| Crystal | Symmetry | System | Functional | Remark | Result | experiment |
|---|---|---|---|---|---|---|
| Mn₃SO₈ | P2 | - | DFT (PBEsol) | not the ground state | net magnetic moment 0.77 μB/atom | - |
| MnPt₇ | I4/mmm | - | PET-OMat-S (machine-learned potential) | - | bulk modulus 198 GPa | - |
| ZnGa₃AsTe₄ | P1 | - | DFT (PBEsol) | - | hole mass (harmonic mean over directions) 0.160 m_e | - |
| H₆SeSBr₂ | R3m | +0.5% biaxial strain in the (0001) plane | r2SCAN meta-GGA | - | computed band gap 4.82 eV | - |
| VAg₂ | C2/m | - | r2SCAN meta-GGA | - | formation energy 0.37 eV/atom | - |
| InGaSSe | P3m1 | - | rev-vdW-DF2 | - | volume 25.6 Å³/atom | - |
| ZrMoCN | R3m | at 6 GPa | PET-MAD-S 1.6 (machine-learned potential) | - | volume 11.1 Å³/atom | - |
| BaPd₂Ga | R3̄m | -1% biaxial strain in the (0001) plane | MACE-MPA-0 (machine-learned potential) | - | energy relative to the unstrained cell 1.872 meV/atom; mean in-plane stress, positive in tension -1.239 GPa | - |
| CoVO₃F | Cmc2₁ | - | PBE+U | - | computed gap between filled and empty bands at the mesh's k-points, which can be wider than the band gap (0 if under 0.1 eV) 1.09 eV | - |
| C13H10N4O5 | C2 | - | r2SCAN+D3(BJ) | - | volume 9.5 Å³/atom | volume = 9.89 Å³/atom (120 K, diffraction) |
| Chevrel-phase Mo₃S₄ | - | at 9 GPa | PET-MAD-S 1.6 (machine-learned potential) | - | volume 17.3 Å³/atom | Mo3S4 (R-3) at ambient pressure: volume = 18.99 Å³/atom (diffraction) |
| CuAl₄MnSe₈ | R3m | - | HSE06 hybrid DFT | - | density of states within about 0.4 eV of the Fermi level 0.129 states/eV per atom; spin polarisation near the Fermi level 99.03 %; largest spin moment on one atom 4.285 μB | - |
| Ce2Rh3Al | R-3m | - | MACE-MPA-0 (machine-learned potential) | - | lowest optical phonon at the zone centre (negative if imaginary) 66.72 cm⁻¹ | - |
| AsOF | P2₁ | - | SevenNet-0+D3(BJ) (machine-learned potential) | - | formation energy -1.62 eV/atom | - |
| InAlSb2 | P3m1 | - | DFT (PBEsol) | - | hole mass (harmonic mean over directions) 0.085 m_e | - |
| RuCoNi₂ | Imm2 | - | MVS | - | net magnetic moment 1.06 μB/atom | - |